mu-Co6Ta7, +0.5% biaxial strain in the (0001) plane by DFT (r2SCAN) -> lattice parameter along the a axis 4.960 Å, length of lattice vector c 25.94 Å, density 14.61 g cm⁻³, nearest-neighbor distance averaged over all atoms 2.543 Å, d_min(Co–first shell) 2.422 Å, maximum first-shell bond length around cobalt 3.020 Å
monoclinic NbSr4Sb3O14 (Cm), +2% biaxial strain in the (001) plane by DFT (PBEsol) -> lattice parameter along the a axis 28.00 Å, b 4.034 Å, length of lattice vector c 5.612 Å, density 5.411 g cm⁻³, nearest-neighbor distance averaged over all atoms 2.059 Å, d_min(O–first shell) 1.896 Å
monoclinic Ni3Pt4CoSi4 (Pm), +1.5% biaxial strain in the (001) plane by DFT (r2SCAN) -> lattice parameter along the a axis 5.970 Å, b 3.732 Å, length of lattice vector c 6.921 Å, density 12.15 g cm⁻³, nearest-neighbor distance averaged over all atoms 2.300 Å, d_min(Ni–first shell) 2.187 Å
monoclinic GaCuO2 (C2) by DFT (PBEsol) -> lattice parameter along the a axis 6.527 Å, b 8.770 Å, length of lattice vector c 4.363 Å, density 5.902 g cm⁻³, nearest-neighbor distance averaged over all atoms 1.896 Å, β (conventional cell) 131.9 degrees [observed: GaCuO2 (R-3m): density 6.034 g/cm³ (X-ray)]
VNi (P4/mmm), +1% uniaxial strain along [001] by DFT (r2SCAN) -> lattice parameter along the a axis 2.494 Å, length of lattice vector c 3.747 Å, density 7.809 g cm⁻³, nearest-neighbor distance averaged over all atoms 2.494 Å, d_min(Ni–first shell) 2.494 Å, maximum first-shell bond length around nickel 2.573 Å
triclinic C10H6N2Se2 (P-1) by r2SCAN+D3(BJ) (remark: doubtful: two programs disagree under rVV10) -> lattice parameter along the a axis 7.791 Å
orthorhombic Al7InAs8 (Pmm2) by DFT (r2SCAN) -> lattice parameter along the a axis 4.051 Å, b 8.106 Å, length of lattice vector c 11.45 Å, density 3.989 g cm⁻³, nearest-neighbor distance averaged over all atoms 2.464 Å
hexagonal W2N3 (P63/mmc), +2.4% uniaxial strain along [0001] by r2SCAN+D3(BJ) -> lattice parameter along the a axis 2.887 Å, length of lattice vector c 15.76 Å, density 11.96 g cm⁻³, nearest-neighbor distance averaged over all atoms 2.045 Å, d_min(W–first shell) 2.003 Å, maximum first-shell bond length around tungsten 2.216 Å [observed: unstrained W2N3 (P63/mmc): a = 2.89, c = 15.286 Å]
orthorhombic Ta2Sr2O7 (Cmc21) by DFT (r2SCAN) -> lattice parameter along the a axis 3.965 Å, b 27.36 Å, length of lattice vector c 5.710 Å, density 6.959 g cm⁻³, nearest-neighbor distance averaged over all atoms 2.044 Å, d_min(Sr–first shell) 2.485 Å [observed: a = 3.94, b = 27.15, c = 5.692 Å (diffraction, on the paper's own axes)]
orthorhombic IrFe5 (Amm2) by DFT (PBEsol) (remark: doubtful) -> lattice parameter along the a axis 3.960 Å, b 2.515 Å, length of lattice vector c 12.98 Å, density 12.11 g cm⁻³, nearest-neighbor distance averaged over all atoms 2.429 Å, d_min(Fe–first shell) 2.407 Å
cubic InCu4Ca (F-43m) by DFT (r2SCAN) -> lattice parameter along the a axis 7.196 Å, density 7.291 g cm⁻³, nearest-neighbor distance averaged over all atoms 2.681 Å, d_min(In–first shell) 2.982 Å, maximum first-shell bond length around indium 3.116 Å
orthorhombic Ag3Co3W2 (Amm2) by DFT (r2SCAN) -> lattice parameter along the a axis 4.316 Å, b 5.346 Å, length of lattice vector c 10.02 Å, density 12.47 g cm⁻³, nearest-neighbor distance averaged over all atoms 2.467 Å, d_min(Ag–first shell) 2.615 Å
orthorhombic Co2TiZr2Si3 (Cmc21) by DFT (r2SCAN) -> lattice parameter along the a axis 3.755 Å, b 9.930 Å, length of lattice vector c 12.68 Å, density 6.074 g cm⁻³, nearest-neighbor distance averaged over all atoms 2.418 Å
tetragonal FeMnSr3O7 (I4mm) by DFT (r2SCAN) -> lattice parameter along the a axis 3.827 Å, length of lattice vector c 19.96 Å, density 5.516 g cm⁻³, nearest-neighbor distance averaged over all atoms 2.068 Å
orthorhombic PdNiY2As2 (Pmc21) by DFT (r2SCAN) -> lattice parameter along the a axis 4.148 Å, b 7.235 Å, length of lattice vector c 7.647 Å, density 7.132 g cm⁻³, nearest-neighbor distance averaged over all atoms 2.575 Å, d_min(Ni–first shell) 2.325 Å
rhombohedral Ni2TiSi3 (R3m), at 3 GPa by DFT (r2SCAN) -> lattice parameter along the a axis 3.812 Å, length of lattice vector c 19.15 Å, density 5.155 g cm⁻³, nearest-neighbor distance averaged over all atoms 2.329 Å, d_min(Si–first shell) 2.304 Å, maximum first-shell bond length around silicon 2.735 Å
hexagonal Zr4ZnC2Bi (P-6m2) by DFT (r2SCAN) -> lattice parameter along the a axis 3.393 Å, length of lattice vector c 14.39 Å, density 7.680 g cm⁻³, nearest-neighbor distance averaged over all atoms 2.503 Å
rhombohedral NbCu3Se3Te (R3m) by hybrid DFT (HSE06) -> lattice parameter along the a axis 8.291 Å, length of lattice vector c 9.833 Å, density 5.514 g cm⁻³, nearest-neighbor distance averaged over all atoms 2.460 Å
monoclinic Sn4Pd2Ni (Cm) by DFT (r2SCAN) -> lattice parameter along the a axis 12.63 Å, b 4.171 Å, length of lattice vector c 5.412 Å, density 8.983 g cm⁻³, nearest-neighbor distance averaged over all atoms 2.688 Å, β (conventional cell) 104.5 degrees
triclinic C7H7BrN2S (P-1) by HSE06+D3 -> lattice parameter along the a axis 5.385 Å, b 8.519 Å, length of lattice vector c 9.714 Å, density 1.778 g cm⁻³, nearest-neighbor distance averaged over all atoms 1.190 Å, d_min(Br–first shell) 1.887 Å [observed: a = 5.531, b = 8.532, c = 9.425 Å (single crystal, 100 K, single-crystal X-ray diffraction, on the paper's own axes)]
orthorhombic Pb2IrCa (Cmcm), -1% biaxial strain in the (001) plane by DFT (r2SCAN) -> lattice parameter along the a axis 4.340 Å, b 10.95 Å, length of lattice vector c 8.117 Å, density 11.14 g cm⁻³, nearest-neighbor distance averaged over all atoms 2.901 Å, d_min(Ir–first shell) 2.835 Å
CaLaY2Te4 (P2/m), -0.8% uniaxial strain along [001] by DFT (r2SCAN) -> lattice parameter along the a axis 7.744 Å, b 4.437 Å, length of lattice vector c 7.667 Å, density 5.789 g cm⁻³, nearest-neighbor distance averaged over all atoms 3.108 Å, d_min(Y–first shell) 3.071 Å
rhombohedral AlGa4N2As3 (R3m), +2% uniaxial strain along [1-100] by DFT (r2SCAN) -> lattice parameter along the a axis 3.718 Å, length of lattice vector c 45.43 Å, density 5.197 g cm⁻³, nearest-neighbor distance averaged over all atoms 2.166 Å, d_min(As–first shell) 2.344 Å, maximum first-shell bond length around arsenic 2.442 Å
monoclinic Al3P2As (C2/m), Immm order by DFT (r2SCAN) -> lattice parameter along the a axis 6.241 Å, b 10.92 Å, length of lattice vector c 3.583 Å, density 3.606 g cm⁻³, nearest-neighbor distance averaged over all atoms 2.507 Å